Simulation summary

Li3Au [Fm-3m] by WC -> computed band-gap energy 0.00 eV
rock salt sodium fluoride [Fm-3m] by PBEsol (remark: without LO-TO splitting) -> highest-frequency Γ mode without LO–TO splitting 245 cm^-1 [expt.: highest zone-centre phonon 250.5 cm⁻¹]
Co2P (dicobalt phosphide) [Fm-3m] by r2SCAN (remark: without LO-TO splitting) -> highest-frequency Γ mode without LO–TO splitting 415 cm^-1
ε-titanium(II) hydride by LDA -> mean density of states in a window of roughly ±0.2 eV centred on E_F 0.402 states/eV per atom, Fermi-surface average of v_F 2.380 10⁵ m/s, ħω_p (directional average) 3.208 eV, ħω_p,ab 3.144 eV, c-axis Drude plasma frequency 3.333 eV, ρ × λ (directional average) 14.08 10⁻¹⁶ Ω m²
cubic rhenium(VI) oxide, at 5 GPa by revPBE -> mean density of states in a window of roughly ±0.2 eV centred on E_F 0.216 states/eV per atom, Fermi-surface average of v_F 8.778 10⁵ m/s
smithsonite (zinc(II) carbonate) [R-3c] by PBE+D4 -> directionally averaged hole effective mass (harmonic mean) 1.681 m_e
RhAl3 [P-6m2] by vdW-DF2 (remark: doubtful) -> Fermi-surface average of v_F 5.169 10⁵ m/s
Ti2AlN [P63/mmc], (0001) plane strained biaxially by +2.4%, remaining dimensions unchanged by PBE -> mean density of states in a window of roughly ±0.2 eV centred on E_F 0.494 states/eV per atom
ZnSO4 [I-4] by PBEsol (remark: without LO-TO splitting) -> highest-frequency Γ mode without LO–TO splitting 1064 cm^-1
TiVC [R3m] by r2SCAN -> mean atomic volume 12.0 Å^3/atom
CaMg2As2 [P-3m1] by GW (G0W0 from LDA) -> computed band-gap energy 1.92 eV
D022 titanium trialuminide by rVV10 (remark: without LO-TO splitting) -> highest-frequency Γ mode without LO–TO splitting 351 cm^-1
In5Sn [R32] by r2SCAN -> ρ_0λ along c 8.498 10⁻¹⁶ Ω m²
Sc3InN [Pm-3m], in the La3InN lattice by PBE -> mean density of states in a window of roughly ±0.2 eV centred on E_F 0.790 states/eV per atom
CuAu-type InGaP2, under biaxial strain of +1.5% in the (001) plane by HSE06@PBE -> computed smallest direct gap 1.686 eV [expt.: unstrained Ga0.5In0.5P (alloy, F-43m): band gap 1.9 eV (298 K, direct, random alloy (disordered Ga/In))]
SrIr2 [Fd-3m], under biaxial strain of +3% in the (001) plane by r2SCAN+SOC -> mean atomic volume 19.6 Å^3/atom
3C-SiC [F-43m] by RPBE -> E − E(P63mc, form 1) 0.31 meV per atom
low quartz (silicon(IV) oxide) by HSE06@PBE -> computed band-gap energy 7.67 eV [expt.: band gap 9.0 eV (quartz, approximate)]
Al [Fm-3m], -1.5% biaxial strain in the (001) plane by PBE -> mean density of states in a window of roughly ±0.2 eV centred on E_F 0.382 states/eV per atom, Fermi-surface average of v_F 14.93 10⁵ m/s, ħω_p (directional average) 12.41 eV, ħω_p,ab 12.31 eV, c-axis Drude plasma frequency 12.61 eV, ρ × λ (directional average) 5.076 10⁻¹⁶ Ω m² [expt.: unstrained Al (Fm-3m): plasma energy 12.3 eV (Drude fit to optical data), product of resistivity and mean free path 7.6 10⁻¹⁶ Ω m² (single crystal, by Fuchs' model, residual resistivity against thickness); unstrained Al (fcc, Fm-3m): plasma energy 14.75 eV (optical)]
MgZnSe2 [P3m1] by LDA (remark: without LO-TO splitting) -> highest-frequency Γ mode without LO–TO splitting 301 cm^-1
SrAlSiH [P3m1], under biaxial strain of -0.75% in the (0001) plane by PBEsol -> mean atomic volume 18.2 Å^3/atom
CsCl-type rhodium aluminide, uniaxial strain ε = -1% along [111] by LDA -> mean atomic volume 12.8 Å^3/atom
B2AsSb [R3m], at 4 GPa by PBE -> directionally averaged hole effective mass (harmonic mean) 0.233 m_e
rock salt cadmium monoxide, under biaxial strain of -1.5% in the (111) plane by PBE+D3(BJ) -> mean atomic volume 13.2 Å^3/atom [expt.: unstrained CdO (Fm-3m): volume 12.94 Å³/atom (diffraction)]
wurtzite boron monophosphide [P63mc], uniaxial strain ε = +3% along [0001] by GFN1-xTB (tight binding) -> E_strained − E_unstrained 12.94 meV per atom, σ (uniaxial, tension positive) 11.22 GPa
BaAg2As2 [I4/mmm] by optB86b-vdW -> mean density of states in a window of roughly ±0.2 eV centred on E_F 0.389 states/eV per atom
CsAu [Pm-3m], +2.4% biaxial strain in the (110) plane, other dimensions held by PBEsol -> average nearest-neighbor distance ⟨d_NN⟩ 3.624 angstrom, minimum first-shell coordination distance d_min of Au 3.624 angstrom, d_max from Au to its first coordination shell 3.681 angstrom
AlB2-type vanadium diboride [P6/mmm] by r2SCAN -> mean density of states in a window of roughly ±0.2 eV centred on E_F 0.380 states/eV per atom, Fermi-surface average of v_F 5.106 10⁵ m/s, ħω_p (directional average) 6.151 eV, ħω_p,ab 5.787 eV, c-axis Drude plasma frequency 6.820 eV, ρ × λ (directional average) 7.235 10⁻¹⁶ Ω m²
BeZnS2 [P-4m2], uniaxial strain ε = -0.5% along [100] by PBEsol on HSE06 bands + spin-orbit coupling -> direction-averaged μ_e at 300 K 155.9 cm² V⁻¹ s⁻¹, longitudinal electron mobility (parallel to stress, 300 K) 126.2 cm² V⁻¹ s⁻¹, average electron mobility perpendicular to the stress at 300 K 170.8 cm² V⁻¹ s⁻¹, 300 K hole mobility μ_p, avg. over crystal directions 93.76 cm² V⁻¹ s⁻¹, hole mobility parallel to the applied stress at 300 K 146.0 cm² V⁻¹ s⁻¹, average μ_h normal to the stress axis at 300 K 67.63 cm² V⁻¹ s⁻¹
Pt3Ga [I4/mcm] by PBEsol -> elastic modulus C33 320.6 GPa, elastic modulus C44 94.81 GPa, isotropic Poisson ratio (VRH) 0.365, longitudinal sound speed in the polycrystalline material 4.319 km/s, polycrystalline shear wave velocity 1.992 km/s, Θ_D (elastic) 272.5 K
zircon-type lutetium orthoarsenate by PET-OMAD-S (machine-learned potential) -> Voigt–Reuss–Hill shear modulus 55.23 GPa, E_VRH 143.3 GPa, elastic modulus C11 187.4 GPa, elastic modulus C12 54.12 GPa, elastic modulus C13 76.37 GPa, elastic modulus C33 311.9 GPa
SrGaSiH [P3m1], +1% biaxial strain in the (0001) plane by PBE+D3(BJ) (remark: doubtful: the gap is so narrow that the bands may be inverted) -> directionally averaged hole effective mass (harmonic mean) 0.535 m_e